| formula | space group | case | experiment | theory | remark | result |
|---|---|---|---|---|---|---|
| Ga₂AlAs₃ | I4̄m2, no. 119 | Mg_Al defect, 1 of 5 replaced | - | GGA-PBE | - | ΔE_sub 0.74 eV |
| full-Heusler TiRu₂Al | - | Pt_Ru defect, 1 of 16 replaced | - | PET-OMAD-S (machine-learned potential) | - | ΔE_sub -1.32 eV |
| (101̄0)-oriented Sn₃STe₂ surface | P3̄m1, no. 164 | film 15.0 angstroms in thickness | - | LDA | doubtful: it includes the strain energy of another functional's geometry | surface energy per unit area 0.44 J/m^2 |
| Hf₃ZrO₈ | Amm2, no. 38 | Ta_Hf defect (site 1 of 2), 1 of 6 replaced | - | GGA-PBEsol | - | net spin magnetic moment per cell 0.962 Bohr magnetons |
| Ag₃InS₂ | Ibam, no. 72 | - | - | GGA-PBEsol | - | average volume per atom 24.2 Å^3/atom |
| Bi₂Sb₂SeTe₅ | C2/m, no. 12 | atomically thin sheet, thickness of 3 layers | - | r²SCAN+D3(BJ) | - | cleavage energy Ecl 0.30 J/m^2 |
| (112̄0)-oriented WZ AlAs surface | - | film 12.1 angstroms in thickness | AlAs (zincblende, F-43m): electron affinity = 3.5 eV (298 K) | GGA-PBE | - | E_vac − E_CBM 3.82 eV |
| BN | P6̄m2, no. 187 | atomically thin sheet, thickness of 2 layers | BN (hexagonal (layered), P63/mmc): smallest direct gap = 6.42 eV (film, 300 K, photocurrent excitation spectroscopy) | HSE06@PBE | - | calculated minimum direct band gap 5.978 eV |
| TaTi₂Se₆ | - | P_Se defect (next to 3 Ti) in a sheet, with 8.33% phosphorus | - | LDA | - | DOS near EF (about ±0.4 eV) 0.406 states/eV per atom |
| (100)-oriented Pt₅PdSi₃ surface | C2, no. 5 | film 12.3 angstroms in thickness | - | GGA-PBE | - | DOS near EF (about ±0.2 eV) 0.354 states/eV per atom |
| TaNbGeSe | P1 | - | - | GGA-PBE | - | calculated energy gap 0.00 eV |
| BaPtAs | P2₁3, no. 198 | - | - | GGA-PBE | - | DOS near EF (about ±0.4 eV) 0.431 states/eV per atom |
| Na₆CdBr₈ | Fm3̄m, no. 225 | - | - | GGA-PBEsol | - | orientationally averaged electronic relative permittivity εr,∞ 3.059 |
| ZrNbF₆ | Fm3̄m, no. 225 | Zr_Nb× defect, 32-atom supercell | - | r²SCAN | - | DOS near EF (about ±0.4 eV) 0.780 states/eV per atom |
| (100)-oriented TaMo surface | Cmmm, no. 65 | film 6.4 angstroms in thickness | - | r²SCAN | doubtful: it includes the strain energy of another functional's geometry | surface energy per unit area 3.55 J/m^2 |
| In₃P₂As | I4̄m2, no. 119 | - | - | MACE-MPA-0 (machine-learned potential) | - | softest optical mode frequency at q = 0 (negative if unstable) 60.81 cm^-1 |
| ScS | Immm, no. 71 | - | - | GGA-PBEsol | - | DOS near EF (about ±0.4 eV) 0.498 states/eV per atom |
| SnBiSbTe₄ | - | Te_Bi× defect in a sheet, 28 atoms per supercell, pure elements as reference | - | LDA | doubtful: it includes the strain energy of another functional's geometry | formation energy 1.33 eV |
| (111)-oriented Ag surface | - | film 14.0 angstroms in thickness | - | GGA-PBEsol | - | average nearest-neighbour interatomic distance 2.853 Å; slab thickness between the outermost nuclei 11.63 Å; minimum atomic pair distance r_min 2.853 Å |
| Sr₂Si | Pnma, no. 62 | P_Si defect, with 12.5% phosphorus | - | GGA-PBEsol | - | calculated widest DOS gap near the Fermi level EF 0.338 eV; calculated energy separation between the highest filled and lowest empty states 0.000 eV |
| In₂AlP₃ | Imm2, no. 44 | - | - | GGA-PBEsol | - | a-axis length 4.055 Å; lattice constant b 12.15 Å; c-axis lattice parameter 5.729 Å; ρ_calc 4.111 g/cc; average nearest-neighbour interatomic distance 2.424 Å; minimum atomic pair distance r_min 2.363 Å |
| Be | P6₃/mmc, no. 194 | - | - | GGA-PBEsol | - | DOS near EF (about ±0.2 eV) 0.068 states/eV per atom |
| ZrTiTe₄ | - | atomically thin sheet | - | GGA-PBE | - | ΔHf -0.77 eV/atom |
| SnPt₂Se₆ | P3̄m1, no. 164 | Sb_Se defect (site 2 of 3), with 16.7% antimony | - | SCAN | - | DOS near EF (about ±0.4 eV) 0.229 states/eV per atom |